| crystal | symmetry | functional | remark | result | measured |
|---|---|---|---|---|---|
| CaSc2Te4 | P2/m | HSE06 | - | theoretical smallest valence-to-conduction band separation at the same k-point 0.85 eV | - |
| rhombohedral SrNi4O8 (strontium nickel oxide) | R-3m | HSE06 | - | theoretical smallest valence-to-conduction band separation at the same k-point 1.71 eV; calculated density 4.54 g/cc; ΔE vs. competing phases 99 meV per atom | - |
| orthoferrite SmFeO3 | Pnma | HSE06 | 4f levels left out | theoretical smallest valence-to-conduction band separation at the same k-point 3.61 eV | optical gap = 2.06 eV |
| hexagonal Li8TiO6 (lithium titanium oxide) | P63cm | HSE06 | - | theoretical smallest valence-to-conduction band separation at the same k-point 6.01 eV | - |
| pyrophanite (manganese titanate) | R-3 | r2SCAN+U | - | theoretical smallest valence-to-conduction band separation at the same k-point 2.70 eV | - |
| chalcopyrite ZnSiSb2 | - | HSE06+D3 | - | theoretical smallest valence-to-conduction band separation at the same k-point 1.40 eV; calculated density 5.32 g/cc; ΔE vs. competing phases 59 meV per atom | - |
| triclinic Cu5O10As2 | P-1 | HSE06 | - | theoretical smallest valence-to-conduction band separation at the same k-point 3.29 eV | - |
| orthorhombic ZnBeO2 (zinc beryllium oxide) | Pna21 | HSE06 | - | theoretical smallest valence-to-conduction band separation at the same k-point 4.79 eV | - |
| cubic MoCaSrBaO6 | F-43m | HSE06 | - | theoretical smallest valence-to-conduction band separation at the same k-point 3.50 eV | - |
| hexagonal KGeP | P63mc | HSE06 | - | theoretical smallest valence-to-conduction band separation at the same k-point 1.51 eV | - |
| orthorhombic BaSbF5 | Pbcm | HSE06 | - | theoretical smallest valence-to-conduction band separation at the same k-point 6.22 eV | - |
| orthorhombic BaGe2 (barium digermanide) | Pnma | r2SCANh | - | theoretical smallest valence-to-conduction band separation at the same k-point 1.30 eV; theoretical SOC-corrected band gap 1.19 eV; calculated density 5.11 g/cc; ΔE vs. competing phases -70 meV per atom | band gap = 1.0 eV (orthorhombic), density = 5.14 g/cm³ (orthorhombic BaSi2 type) |
| rhombohedral Sr3(AsO4)2 (strontium arsenate) | R-3m | HSE06 | - | theoretical smallest valence-to-conduction band separation at the same k-point 6.21 eV | - |
| orthorhombic AlAgSeS | Pmm2 | HSE06 | - | theoretical smallest valence-to-conduction band separation at the same k-point 2.01 eV | - |
| monoclinic K3YF6 (potassium hexafluoroyttrate) | P21/c | HSE06 | - | theoretical smallest valence-to-conduction band separation at the same k-point 8.84 eV; theoretical SOC-corrected band gap 8.74 eV | - |
| monoclinic ordered AgI1.5Br0.5 | P21/m | HSE06 | - | theoretical smallest valence-to-conduction band separation at the same k-point 1.32 eV | - |
| K2NiF4-type calcium orthogermanate | I4/mmm | HSE06 | - | theoretical smallest valence-to-conduction band separation at the same k-point 5.61 eV | - |
| Mg2VN3 | Cmc21 | r2SCANh | - | theoretical smallest valence-to-conduction band separation at the same k-point 3.30 eV; calculated density 3.29 g/cc; ΔE vs. competing phases -108 meV per atom | - |
| monoclinic MgSb2O6 (magnesium antimonate) | C2/m | HSE06 | - | theoretical smallest valence-to-conduction band separation at the same k-point 3.18 eV | MgSb2O6 (P42/mnm): optical gap = 4.3 eV (powder, optical) |
| orthorhombic BeSiN2 | Pna21 | r2SCAN | - | theoretical smallest valence-to-conduction band separation at the same k-point 5.96 eV | - |
| α-zinc orthovanadate | - | HSE06 | - | theoretical smallest valence-to-conduction band separation at the same k-point 4.41 eV | band gap = 2.96 eV (powder, UV-vis absorption edge with integrating sphere) |
| LiMgAs | F-43m | HSE06 | - | theoretical smallest valence-to-conduction band separation at the same k-point 2.52 eV | - |
| Y2O2(O2) | C2/m | HSE06 | - | theoretical smallest valence-to-conduction band separation at the same k-point 5.91 eV | - |
| rhombohedral Co3Cu3Te2O12 | R-3 | r2SCAN+U | - | theoretical smallest valence-to-conduction band separation at the same k-point 1.59 eV | - |
| rhombohedral NaInSe2 (sodium indium selenide) | R-3m | HSE06 | - | theoretical smallest valence-to-conduction band separation at the same k-point 2.11 eV | - |
| trigonal In2Ga4O9 (indium gallium oxide) | P-3c1 | HSE06 | - | theoretical smallest valence-to-conduction band separation at the same k-point 3.78 eV | - |
| monoclinic SrY2Te4 (strontium yttrium telluride) | P2/m | HSE06 | - | theoretical smallest valence-to-conduction band separation at the same k-point 1.39 eV | - |
| monoclinic Na2La2PtO6 (sodium lanthanum platinum oxide) | C2 | HSE06 | - | theoretical smallest valence-to-conduction band separation at the same k-point 3.84 eV | - |
| LiCuTe | F-43m | HSE06 | - | theoretical smallest valence-to-conduction band separation at the same k-point 2.09 eV | - |
| orthorhombic Pd2S3 (palladium sulfide) | Pmmn | HSE06 | - | theoretical smallest valence-to-conduction band separation at the same k-point 0.87 eV; theoretical SOC-corrected band gap 0.76 eV | - |
| Na3BN2 | P21/c | HSE06 | - | theoretical smallest valence-to-conduction band separation at the same k-point 3.05 eV | - |
| chalcopyrite silver indium telluride | - | r2SCAN+rVV10 | - | theoretical smallest valence-to-conduction band separation at the same k-point 0.56 eV | smallest direct gap = 1.12 eV (300 K, absorption) |